According to PBE, ordered Cs0.5Rb0.5CdF3 [Fm-3m] (uniaxial strain ∥ [111]: +1%) has a lattice constant a of 9.075 Å, a density of 4.952 g/cm³, a mean distance to the nearest neighbour of 2.454 Å, a shortest distance from F to its first shell of neighbours of 2.269 Å, a longest distance from F to its first shell of neighbours of 2.269 Å and a mean transverse strain of -0.343 %.
According to PET-MAD-S 1.6+D3(BJ) (machine-learned potential), ordered Ga0.5Al0.5P [P-4m2] has a volume of 20 Å³ per atom.
At the HSE06@PBE level, ordered Cd0.5Zn0.5Se [P63mc] (+1.5% biaxial strain parallel to (0001)) shows a theoretical band gap of 1.6 eV. In the lab, unstrained Cd0.5Zn0.5Se (alloy, F-43m) shows a band gap of 2.1 eV (experimental value quoted from Adachi's 2009 compilation).
At the PBE level, Na2CuF4 [P21/c] (+3% uniaxial strain along [010], other dimensions held) (remark: doubtful) shows a mean electron mass of 5.36 electron masses.
At the MACE-MPA-0 (machine-learned potential) level, the magnesium scandium oxide MgSc2O4 [Fd-3m] shows an energy of formation of -3.4 eV per atom.
At the PBE level, MgCoGa4 [I4/mcm] shows a volume of 17 Å³ per atom.
According to MACE-MPA-0 (machine-learned potential), NiSi3P4 [I-42m] (remark: without LO-TO splitting) has a top optical phonon of 393 cm⁻¹.
According to SevenNet-l3i5 (machine-learned potential), intermetallic Ti6IrPd [P-6m2] has a lowest optical phonon at the zone centre (negative if imaginary) of 12.15 cm⁻¹.
At the PBE+U level, the rubidium sodium manganese fluoride RbNa2MnF5 [P4/mbm] shows a lattice constant a of 6.848 Å and a lattice constant c of 6.217 Å.
At the r2SCAN level, Al4AsN3 [P-43m] shows a volume of 13 Å³ per atom.
According to PBE, the scandium yttrium nitride Sc2YN3 [I4/mmm] has an energy of formation of -1.9 eV per atom.
According to HSE06@PBE, Li3AsTe4 [I-42m] has a theoretical smallest direct gap of 1.345 eV.
According to WC, Rh [Fm-3m] has a density of states within about 0.2 eV of the Fermi level of 1.313 states/eV per atom, a mean Fermi velocity of 6.103 10⁵ m/s, a shear modulus (Hill average) of 171.7 GPa, a Young's modulus (Hill average) of 430.4 GPa, an elastic constant C11 of 458.9 GPa and an elastic constant C12 of 207.1 GPa. Measurements on it find a shear modulus of 150 GPa (fcc), a Young's modulus of 386 GPa (293 K, 99% purity), a C11 of 413 GPa (single crystal) and a C12 of 194 GPa (fcc, 300 K).
According to RPBE, the barium titanium lead oxide Ba3Ti2PbO9 [Cmmm] has an energy of formation of -2.5 eV per atom.
According to MACE-MPA-0+D3(BJ) (machine-learned potential), HfSnS2Se2 [P3m1] has a volume of 23 Å³ per atom.
At the PBE level, ordered In0.5Al0.5Sb [P-4m2] (uniaxial strain ∥ [100]: -0.5%) shows a volume of 33 Å³ per atom.